{"formula": "RbErS2", "sg": "#166", "expt.": "volume = 26.67 Å³/atom (293 K, diffraction)", "xc": "DFT-PBEsol", "volume [Å³/atom]": 26.1}
{"formula": "Mg3Pd4Hg2", "sg": "P-3m1", "xc": "DFT-r2SCAN", "volume [Å³/atom]": 16.9}
{"formula": "AgInSe2", "sg": "#166", "case": "uniaxial strain ∥ [11-20]: +1%", "expt.": "unstrained AgInSe2 (I-42d): volume = 27.27 Å³/atom (diffraction)", "xc": "PET-OMAD-S (machine-learned potential)", "volume [Å³/atom]": 21.7}
{"formula": "Mg2Cd4Se5S", "sg": "P1", "xc": "DFT-r2SCAN", "volume [Å³/atom]": 27.3}
{"formula": "Mo2CrTaN4", "sg": "P-3m1", "xc": "HSE12s", "volume [Å³/atom]": 9.6}
{"formula": "NiCuAl2", "sg": "P4/mmm", "xc": "optB88-vdW", "volume [Å³/atom]": 12.6}
{"formula": "fcc Ar", "xc": "HSE06+D3", "volume [Å³/atom]": 42.6}
{"formula": "Ag5PdAl9", "sg": "R3", "xc": "DFT-PBEsol", "volume [Å³/atom]": 17.1}
{"formula": "MoRuCo", "sg": "#38", "case": "(001) biaxial strain, ε = +0.5%", "xc": "DFT-r2SCAN", "volume [Å³/atom]": 13.1}
{"formula": "ZrB12", "sg": "#225", "case": "(001) biaxial strain, ε = +2%", "expt.": "unstrained ZrB12 (Fm-3m): volume = 7.82 Å³/atom (293 K, diffraction)", "xc": "MACE-MPA-0 (machine-learned potential)", "volume [Å³/atom]": 8.0}
{"formula": "ZnO2", "sg": "P42/mnm", "xc": "DFT (LDA)", "volume [Å³/atom]": 10.1}
{"formula": "Pd4Ag5", "sg": "#12", "case": "(001) biaxial strain, ε = -0.75%", "xc": "PET-MAD-S 1.6 (machine-learned potential)", "volume [Å³/atom]": 16.1}